Calculated properties

RbLiTa2O6 in R32 by r²SCAN (remark: doubtful) → hole effective mass (harmonic mean over directions) 1.857 m_e
In2GaYN4 in I-4 by GGA-PBE → electron effective mass m* 0.24 m_e
V8N5 in Cmmm, on the lattice of Nb8N5 by GGA-PBE → average DOS within approximately ±0.4 eV of the Fermi level 0.947 states/eV per atom
MgBe2P2 in P-3m1, -2.4% uniaxial strain along [11-20], other dimensions held by LDA → strain energy 5.488 meV/atom, uniaxial stress (+ tensile, − compressive) -5.394 GPa
Pb3Si5 in R3m by PET-OMAD-S (machine-learned potential) → compression modulus 53 GPa
calcite-type VBO3 by RPBE+U → net magnetic moment μ 0.40 Bohr magnetons per atom; vs experiment: saturation moment per atom = 0.362 μB (single crystal, static magnetisation)
Co2GeSi in P21, +3% biaxial strain in the (001) plane by GGA-PBEsol → V/N 11.6 A^3/atom
ScIn3O6 in P-3m1, +0.8% uniaxial strain along [11-20] by SevenNet-0+D3(BJ) (machine-learned potential) → strain energy 0.302 meV/atom, uniaxial stress (+ tensile, − compressive) 0.900 GPa
AgI in Fm-3m by PBE+D3(BJ) (remark: without LO-TO splitting) → top zone-centre optical mode 70 cm^-1; vs experiment: AgI (P63mc): highest zone-centre phonon = 112 cm⁻¹ (nanostructure, Raman scattering)
Bi3SbTe6, 2D form, +2.4% uniaxial strain along a shortest lattice vector, other dimensions held by HSE06@PBE → EA 4.47 eV
BaAl2 in Fd-3m by r²SCAN → average DOS within approximately ±0.2 eV of the Fermi level 0.496 states/eV per atom
GaBNP in P-6m2, +2.4% biaxial strain in the (0001) plane, other dimensions held by HSE06@PBE → computed min. direct gap 0.892 eV
ZnInAl in P4mm by GGA-PBEsol → V/N 19.8 A^3/atom
HfTi3O8 in Cmmm, -3% biaxial strain in the (100) plane by PBE+U → hole effective mass (harmonic mean over directions) 2.277 m_e
CuPt-ordered Ga2PAs by GGA-PBEsol → computed min. direct gap 0.953 eV; vs experiment: GaP0.5As0.5 (alloy, F-43m): smallest direct gap = 2.04 eV (polycrystal, 1e+17 carriers per cm³, 300 K, electroreflectance)
Ti2NbAl5 in Pmm2 by rev-vdW-DF2 → average DOS within approximately ±0.2 eV of the Fermi level 0.475 states/eV per atom